Simulation summary

Formula, Space group, measured, Theory, Remark, Result
DyI3, R-3, -, HSE06 hybrid DFT, 4f levels left out, calculated direct gap Eg^dir 3.94 eV
lithium copper manganese sulfide (LiCuMnS2), #43, -, HSE06 hybrid DFT, -, calculated direct gap Eg^dir 2.97 eV; volumetric mass density 3.46 g cm⁻³
lead mercury fluoride (PbHgF4), #70, -, HSE06 hybrid DFT, -, calculated direct gap Eg^dir 4.08 eV
thallium indium chloride (Tl3InCl6), #148, -, HSEsol, -, calculated direct gap Eg^dir 4.21 eV; volumetric mass density 5.01 g cm⁻³; formation energy ΔEcp relative to the most competing phases 15 meV/atom
CdCrO3(SO4), P-1, -, r2SCAN meta-GGA, -, calculated direct gap Eg^dir 2.69 eV
FeScAs2O8, #10, -, r2SCAN+U, -, calculated direct gap Eg^dir 1.63 eV
gold gallium oxide (AuGaO2), #166, -, HSE06 hybrid DFT, -, calculated direct gap Eg^dir 2.93 eV
NaSc(CO3)2, #115, -, r2SCAN meta-GGA, -, calculated direct gap Eg^dir 5.40 eV
radium actinium niobium oxide (Ra2AcNbO6), #12, -, HSE06 hybrid DFT, -, calculated direct gap Eg^dir 4.62 eV; volumetric mass density 8.39 g cm⁻³; formation energy ΔEcp relative to the most competing phases 15 meV/atom
cobalt palladium chloride (CoPd3Cl8), #166, -, r2SCAN+U, -, calculated direct gap Eg^dir 1.30 eV
MnV2O6 (manganese metavanadate), #5, "MnV2O6 (C2/m): smallest direct gap = 1.44 eV (powder, diffuse reflectance)", HSE06 hybrid DFT, -, calculated direct gap Eg^dir 3.21 eV
Rb2Au2P2Se6, #12, "band gap = 1.95 eV (powder, 295 K, diffuse reflectance absorption edge)", HSE06 hybrid DFT, -, calculated direct gap Eg^dir 1.82 eV
beta-sodium borohydride, #137, -, HSE06 hybrid DFT, -, calculated direct gap Eg^dir 7.67 eV
V2OCl2, #139, -, r2SCAN meta-GGA, -, calculated direct gap Eg^dir 0.98 eV
lithium barium scandium selenide (LiBaScSe3), #12, -, vdW-DF3-opt2, -, calculated direct gap Eg^dir 1.31 eV
CeCrOsO6, P312, -, r2SCANh, -, calculated direct gap Eg^dir 1.91 eV; volumetric mass density 7.26 g cm⁻³
monoclinic Pb3(PO4)2, C2/c, "density = 7.43 g/cm³ (low-temperature monoclinic, single crystal, X-ray density)", r2SCANh, -, calculated direct gap Eg^dir 5.01 eV; calculated band gap including spin-orbit coupling 4.46 eV; volumetric mass density 7.26 g cm⁻³; formation energy ΔEcp relative to the most competing phases -15 meV/atom
LiMgPO4, Pnma, -, r2SCAN meta-GGA, -, calculated direct gap Eg^dir 6.48 eV
AlSi3C4H, #164, -, HSE06 hybrid DFT, -, calculated direct gap Eg^dir 3.98 eV
Tb2Se2S, Immm, -, HSE06 hybrid DFT, 4f levels left out, calculated direct gap Eg^dir 2.27 eV
La2CuSbS5, #46, band gap = 2.06 eV, HSE06 hybrid DFT, -, calculated direct gap Eg^dir 2.50 eV
Cs2RbIrO6, Fm-3m, -, DFT (PBEsol), -, calculated direct gap Eg^dir 0.59 eV
scheelite lanthanum niobate, -, "LaNbO4 (C2/c): optical gap = 4.35 eV (from a fit that allows for excitons, at an unstated temperature, by diffuse reflectance, on a powder)", r2SCAN meta-GGA, -, calculated direct gap Eg^dir 4.76 eV
CsAuClF2, #139, -, HSE06 hybrid DFT, -, calculated direct gap Eg^dir 2.71 eV
intermetallic Sc2RhAgBi2, #115, -, HSE06 hybrid DFT, -, calculated direct gap Eg^dir 0.25 eV
BeCO3, Ama2, -, r2SCAN meta-GGA, -, calculated direct gap Eg^dir 6.64 eV
sodium gold iodide (NaAuI2), #111, -, HSE06 hybrid DFT, -, calculated direct gap Eg^dir 2.08 eV
KAuF4, C2/m, -, r2SCAN meta-GGA, -, calculated direct gap Eg^dir 3.17 eV
BaSrTi2O6 (BST50), #8, "BaSrTi2O6 (alloy, Pm-3m): smallest direct gap = 3.96 eV (film, optical transmittance)", HSE06 hybrid DFT, -, calculated direct gap Eg^dir 3.97 eV
Cs2AlH2(BH4), #63, -, HSE06 hybrid DFT, -, calculated direct gap Eg^dir 1.32 eV
cesium gallium hydride (CsGaH2), #63, -, r2SCAN meta-GGA, -, calculated direct gap Eg^dir 1.25 eV
HfNBr (hafnium nitride bromide), #59, -, r2SCAN+rVV10, -, calculated direct gap Eg^dir 2.51 eV